We ran HSE06@PBE on the (11-20) surface of CdZnSeTe (space group P3m1) (8.7 Å film) and found that its calculated minimum direct energy gap is 2.326 eV.
When a nanosheet of orthorhombic GeS (space group Pnma, #62) (layer count 3) is calculated with LDA, the calculated minimum direct energy gap is 1.424 eV. When bulk GeS (Pnma) is measured, the smallest direct gap is 1.59 eV (single crystal, 295 K, photoreflectance).
When ilmenite-type LiNbO3 is calculated with B3LYP+D3(BJ)-ATM, the calculated minimum direct energy gap is 5.831 eV. In experiments on LiNbO3 (R3c), the smallest direct gap is 3.9 eV (single crystal, 298 K, direct transition).
When a nanosheet of lead bromide (PbBr2) (space group P6_3mc, #186) (1L) is calculated with rev-vdW-DF2, the calculated minimum direct energy gap is 3.162 eV. Measurements on bulk PbBr2 (Pnma) find a band gap of 4.1 eV (8 K, two-photon excitation spectroscopy).
When the (110) facet of LiGe2N3 (space group Cmc2_1, #36) (film 14.3 angstroms in thickness) is calculated with HSE06+D3(BJ), the calculated minimum direct energy gap is 3.949 eV. When LiGe2N3 (Cmc21) is measured, the optical gap is 3.9 eV (at room temperature, by diffuse reflectance, on a powder).
When a nanosheet of α-PtO2 (space group P-3m1, #164) (layer count 2) is calculated with PBEsol, the calculated minimum direct energy gap is 2.020 eV.
When AgP2 (space group P21/c) is calculated with HSE06@PBE, the calculated minimum direct energy gap is 1.341 eV.
When the (11-20) facet of ordered ZnS0.5Se0.5 (space group R3m, #160) (film 3.9 angstroms in thickness) is calculated with HSE06@PBE, the calculated minimum direct energy gap is 3.699 eV.
We ran PBE0@PBE on a sheet of 3R-MoSe2 (space group R3m) (3 layers) and found that its calculated minimum direct energy gap is 2.694 eV. In experiments on bulk MoSe2 (P63/mmc), the smallest direct gap is 1.54 eV (spectroscopic ellipsometry).
When the (100) facet of Li2CaGeO4 (space group I-42m, #121) (film 5.1 angstroms in thickness) is calculated with PBEsol, the calculated minimum direct energy gap is 3.470 eV.
When a nanosheet of alpha-GeSe (layer count 2) is calculated with LDA, the calculated minimum direct energy gap is 1.012 eV. Experimentally, GeSe (Pnma) has a smallest direct gap of 1.52 eV (nanostructure, 4 layers, diffuse reflectance).
When zinc tin oxide (ZnSnO3) (space group C2/m, #12) is calculated with HSE06@PBE, the calculated minimum direct energy gap is 3.266 eV. In the lab, ZnSnO3 (R-3) shows a band gap of 3.7 eV (powder, optical absorption).
We ran HSE06 on the (010) facet of rubidium silver hafnium telluride (RbAgHfTe3) (space group P2_1/m, #11) (film 12.5 angstroms in thickness) and found that its calculated minimum direct energy gap is 1.627 eV.
We ran PBE on strontium hafnium tin oxide (Sr2HfSnO6) (space group I4/m, #87) and found that its calculated minimum direct energy gap is 4.229 eV.
We ran HSE06@PBE on a nanosheet of ZnPS3 (space group C2/m, #12) (1L) and found that its calculated minimum direct energy gap is 3.679 eV.
We ran HSE06+D3(BJ) on the (11-20) facet of InGa2As2Sb (space group P3m1, #156) (film 4.3 angstroms in thickness) and found that its calculated minimum direct energy gap is 2.206 eV.
When the (11-20) facet of ordered Hg0.5Cd0.5Se (space group P3m1, #156) (film 8.8 angstroms in thickness) is calculated with HSEsol, the calculated minimum direct energy gap is 1.768 eV.
We ran rev-vdW-DF2 on a nanosheet of HfPtS2Se2 (space group Pm, #6) (1L) and found that its calculated minimum direct energy gap is 0.885 eV.
When the (110) facet of ordered RbCl0.5Br0.5 (space group P4/mmm, #123) (film 5.8 angstroms in thickness) is calculated with PBE0@PBE, the calculated minimum direct energy gap is 5.779 eV.
When the (100) surface of β-Ga2O3 (space group C2/m) (18.2 Å film) is calculated with PBE, the calculated minimum direct energy gap is 1.988 eV. Experimentally, bulk Ga2O3 (β, C2/m) has a smallest direct gap of 4.9 eV (ARPES).
When the (10-10) facet of scandium indium nitride (Sc2InN3) (space group P-3m1, #164) (film 14.0 angstroms in thickness) is calculated with PBE, the calculated minimum direct energy gap is 0.466 eV.
We ran LDA on the (10-10) facet of scandium gallium nitride (Sc2GaN3) (space group P-3m1, #164) (film 5.5 angstroms in thickness) and found that its calculated minimum direct energy gap is 2.102 eV.
We ran PBE+D3 on Al2B3P5 (space group Cm) and found that its calculated minimum direct energy gap is 0.736 eV.
We ran HSE06@PBE on the (100) facet of polar orthorhombic HfO2 (space group Pca2_1, #29) (film 10.4 angstroms in thickness) and found that its calculated minimum direct energy gap is 5.978 eV. Experiment gives bulk HfO2 (phase not stated) a smallest direct gap of 5.9 eV.